First-principles data

- Br2ClCsPb (No. 123): GW (G0W0@LDA) calculated band gap 2.76 eV [measured: Br2ClCsPb (alloy, Pnma): band gap 2.59 eV]
- Al4GaInN6 (No. 8), biaxially strained by -3% in the (010) plane: TPSS calculated band gap 2.39 eV
- Mg2SnSiO6 (R3): PBE (remark: doubtful) hole mass (harmonic mean over directions) 2.153 m_e
- ordered Sc0.5Al0.5N (No. 156), +2.4% uniaxial deformation along [11-20]: PBE volume 12.7 Å³ per atom